Calculated properties

Calculations on cubic VFeSb (P = 6 GPa) with DFT (r2SCAN) yield a volume per atom of 15 Å³ per atom.

With MACE-MPA-0 (machine-learned potential), we obtain for the titanium indium boride Ti₂InB in P6₃/mmc, No. 194 an E_form of -0.4 eV atom⁻¹.

With DFT (LDA), we obtain for ordered MgTe₀.₂₅Se₀.₇₅ in Cm, No. 8 a mixing energy relative to MgTe and MgSe in the P63mc structure of 16.06 meV per atom.

With TASK, we obtain for HfSiC₂ in P3m1, No. 156 ((0001)-plane biaxial strain: +1.6%) an electron effective mass of 0.30 mₑ.

Calculations on TaGa3 in I4/mmm with DFT (r2SCAN) yield an average DOS within approximately ±0.2 eV of the Fermi level of 0.155 states/eV per atom, a mean Fermi velocity ⟨v_F⟩ of 3.853 10⁵ m/s, a direction-averaged ρλ of 43.17 10⁻¹⁶ Ω m², a ρλ perpendicular to the c-axis of 48.34 10⁻¹⁶ Ω m² and a c-axis resistivity–mean free path product of 35.56 10⁻¹⁶ Ω m².

With DFT-PBEsol, we obtain for rock-salt TiC in Fm-3m (-0.8% biaxial strain in the (110) plane) a lowest ω_opt(Γ) (< 0 if imaginary) of 539.3 1/cm, an EPC constant λ of 0.193 and a mean free path of electrons at 300 K of 23.24 nm.

With DFT-PBE, we obtain for K3AgCl4 in Pm-3m a K_0 of 21 GPa.

Calculations on ordered Sc₀.₅In₀.₅N in R3m, No. 160 ((0001)-plane biaxial strain: +0.8%) with MACE-MPA-0+D3(BJ) (machine-learned potential) yield an E_strained − E_unstrained of 1.431 meV per atom and a half-trace of the in-plane stress tensor (compression negative) of 1.886 GPa.

Calculations on beta-cristobalite SiO₂ in I4̄2d, No. 122 with DFT-PBEsol (remark: doubtful) yield a length of lattice vector a of 4.967 Å. When SiO2 (I-42d) is measured, a = 5.07, c = 7.17 Å (β-cristobalite).

With DFT-PBEsol, we obtain for hexagonal HfB₂ (-2.4% [0001] uniaxial strain, lateral dimensions fixed) a c-axis resistivity–mean free path product of 25.40 10⁻¹⁶ Ω m², an E_strained − E_unstrained of 8.471 meV per atom and a uniaxial stress σ (positive in tension) of -11.85 GPa.

With DFT-PBEsol, we obtain for Mo a Poisson's ratio ν_H in the Hill approximation of 0.306, an isotropic aggregate V_P of 6.571 km s⁻¹, a polycrystalline transverse sound velocity of 3.476 km s⁻¹ and an elastic Debye temperature θ_D of 465.4 K. Experimentally, it has a Poisson's ratio of 0.31 (293 K), a longitudinal speed of sound of 6213 m/s, or 6.213 km/s, a transverse speed of sound of 3505 m/s (293 K) and a Debye temperature of 450 K (calorimetric, low-temperature limit).

With MACE-MPA-0 (machine-learned potential), we obtain for CsAu intermetallic in Pm3̄m, No. 221 a volume per atom of 42 Å³ per atom. Measurements on it find a volume of 38.71 Å³/atom (diffraction).

With MACE-MPA-0 (machine-learned potential), we obtain for TaWTiRu intermetallic in F4̄3m, No. 216 (at the lattice parameters of TaWMoRu) a shear modulus (VRH average) of 77.15 GPa, an E_VRH of 211.1 GPa, a C11 of 372.9 GPa, a C12 of 214.4 GPa, a C44 of 75.81 GPa and a Poisson's ratio ν_H in the Hill approximation of 0.368.

Calculations on ZnSiN2 in R3m (+0.75% biaxial strain in the (0001) plane) with DFT (LDA) yield a calculated band gap of 0.7 eV.

Calculations on the indium phosphide InP ((111)-plane biaxial strain: -1%) with PET-OMat-S (machine-learned potential) yield a volume per atom of 26 Å³ per atom. Measurements on unstrained InP (F-43m) find a volume of 25.41 Å³/atom (diffraction).

Calculations on fcc Ca in Fm3̄m, No. 225 ((001)-plane biaxial strain: -3%) with DFT-PBEsol yield a volume per atom of 40 Å³ per atom. When unstrained Ca (Fm-3m) is measured, the volume is 43.34 Å³/atom (diffraction).